DFT results

## hexagonal CN2Nb2Ti (space group P-6m2)
PBE results
DOS near EF (about ±0.2 eV): 0.705 states/eV per atom

## CsCl-type rhodium aluminide, at 1.5 GPa
r2SCAN results
DOS near EF (about ±0.2 eV): 0.245 states/eV per atom
⟨vF⟩: 5.522 10⁵ m/s

## hexagonal scandium gold germanide (ScAuGe) (space group P6_3mc), biaxially strained by -4.5% in the (0001) plane
r2SCAN results
remark: doubtful
DOS near EF (about ±0.2 eV): 0.203 states/eV per atom

## anti-NiAs-type niobium nitride, biaxially strained by -1.2% in the (0001) plane
r2SCAN results
DOS near EF (about ±0.2 eV): 0.165 states/eV per atom
⟨vF⟩: 4.477 10⁵ m/s
strain energy per atom: 7.471 meV per atom
half-trace of the in-plane stress tensor (compression negative): -9.568 GPa

## Nb3Al5 (space group P4/mmm)
PW91 results
DOS near EF (about ±0.2 eV): 0.493 states/eV per atom

## cubic lutetium dihydride
r2SCAN results
DOS near EF (about ±0.2 eV): 0.181 states/eV per atom
⟨vF⟩: 7.697 10⁵ m/s
ħω_p (directional average): 5.271 eV
orientationally averaged ρλ figure of merit: 13.91 10⁻¹⁶ Ω m²

## famatinite (Cu3S4Sb), applied [110]–[001] shear of +1.5%
r2SCAN results
DOS near EF (about ±0.2 eV): 0.143 states/eV per atom
strain energy per atom: 0.575 meV per atom
shear stress σs: 0.626 GPa

## IrAgCu2 (space group I-4m2)
PBE results
DOS near EF (about ±0.2 eV): 0.681 states/eV per atom
⟨vF⟩: 2.647 10⁵ m/s

## Ca2N (space group R-3m), +0.75% biaxial strain in the (0001) plane
revPBE results
DOS near EF (about ±0.2 eV): 0.290 states/eV per atom
⟨vF⟩: 4.845 10⁵ m/s
ħω_p (directional average): 2.726 eV
intraband plasma frequency ωp (E ∥ ab): 3.280 eV
intraband plasma frequency ωp (E ∥ c): 0.883 eV
orientationally averaged ρλ figure of merit: 32.59 10⁻¹⁶ Ω m²
expt.: unstrained Ca2N (R-3m): plasma energy = 2.78 eV (Drude-Lorentz fit to reflectivity)

## trigonal CN2NbTi2 (space group P3m1)
PBEsol results
DOS near EF (about ±0.2 eV): 0.376 states/eV per atom
Hill-averaged shear modulus GH: 197.1 GPa
E_Hill: 485.1 GPa
elastic constant C11: 553.1 GPa
elastic constant C12: 156.9 GPa
elastic constant C13: 191.3 GPa

## hexagonal tungsten titanium carbide (WTiC2) (space group P-6m2)
WC results
DOS near EF (about ±0.2 eV): 0.668 states/eV per atom
⟨vF⟩: 2.663 10⁵ m/s

## tetragonal intermetallic CuAl5 (space group P4/mmm)
WC results
DOS near EF (about ±0.2 eV): 0.397 states/eV per atom

## tetragonal B3N2Sb (space group I-4m2)
AM05 results
DOS near EF (about ±0.2 eV): 0.209 states/eV per atom

## hexagonal boron phosphide (space group P6_3/mmc)
PBEsol+D3(BJ) results
DOS near EF (about ±0.2 eV): 0.257 states/eV per atom
⟨vF⟩: 10.45 10⁵ m/s
ΔE relative to the WZ phase: 1067 meV per atom

## rock salt hafnium nitride (space group Fm-3m), at 1.5 GPa
PBE results
DOS near EF (about ±0.2 eV): 0.310 states/eV per atom
⟨vF⟩: 10.69 10⁵ m/s
ħω_p (directional average): 9.188 eV
orientationally averaged ρλ figure of merit: 6.588 10⁻¹⁶ Ω m²
expt.: HfN (Fm-3m): plasma energy = 8.09 eV (film, 295 K, Drude-Lorentz fit to published optical spectra)

## SnCu2Sb (space group P-6m2)
PBEsol results
DOS near EF (about ±0.2 eV): 0.384 states/eV per atom
⟨vF⟩: 8.456 10⁵ m/s
ħω_p (directional average): 7.234 eV
intraband plasma frequency ωp (E ∥ ab): 7.577 eV
intraband plasma frequency ωp (E ∥ c): 6.493 eV
orientationally averaged ρλ figure of merit: 9.836 10⁻¹⁶ Ω m²

## fcc platinum, biaxially strained by -1.5% in the (001) plane
PBEsol results
DOS near EF (about ±0.2 eV): 1.750 states/eV per atom
⟨vF⟩: 4.324 10⁵ m/s
ħω_p (directional average): 9.024 eV
intraband plasma frequency ωp (E ∥ ab): 9.055 eV
intraband plasma frequency ωp (E ∥ c): 8.960 eV
orientationally averaged ρλ figure of merit: 3.456 10⁻¹⁶ Ω m²
expt.: unstrained Pt (Fm-3m): plasma energy = 5.1 eV, plasma energy = 5.15 eV (Drude fit by eye to infrared optical constants), plasma energy = 6.6 eV (300 K, infrared Drude fit)

## trigonal CMoN2Ti2 (space group P3m1), with the lattice vectors of Ti2HfCN2
LDA results
DOS near EF (about ±0.2 eV): 0.522 states/eV per atom

## δ-AuSn (space group P6_3/mmc), biaxially strained by -1.6% in the (11-20) plane
r2SCAN results
DOS near EF (about ±0.2 eV): 0.316 states/eV per atom
⟨vF⟩: 11.87 10⁵ m/s
ħω_p (directional average): 7.492 eV
orientationally averaged ρλ figure of merit: 11.03 10⁻¹⁶ Ω m²
strain energy per atom: 4.832 meV per atom
half-trace of the in-plane stress tensor (compression negative): -2.192 GPa

## MoTiGe2Si2 (space group F222)
PBEsol results
DOS near EF (about ±0.2 eV): 0.476 states/eV per atom
ħω_p (directional average): 3.519 eV
orientationally averaged ρλ figure of merit: 16.44 10⁻¹⁶ Ω m²

## WMo3N4 (space group P-6m2)
PBEsol results
DOS near EF (about ±0.2 eV): 0.359 states/eV per atom
Hill-averaged shear modulus GH: 238.4 GPa
E_Hill: 592.6 GPa
elastic constant C11: 666.8 GPa
elastic constant C12: 226.3 GPa
elastic constant C13: 219.6 GPa

## rhombohedral bismuth (space group R-3m)
LDA results
remark: doubtful
DOS near EF (about ±0.2 eV): 0.056 states/eV per atom

## AlB2-type scandium diboride, biaxially strained by +1.6% in the (10-10) plane
r2SCAN results
DOS near EF (about ±0.2 eV): 0.290 states/eV per atom
⟨vF⟩: 6.212 10⁵ m/s
ħω_p (directional average): 5.497 eV
orientationally averaged ρλ figure of merit: 10.71 10⁻¹⁶ Ω m²
strain energy per atom: 7.894 meV per atom
half-trace of the in-plane stress tensor (compression negative): 7.619 GPa

## trigonal C4Si3W (space group P3m1)
LDA results
DOS near EF (about ±0.2 eV): 0.234 states/eV per atom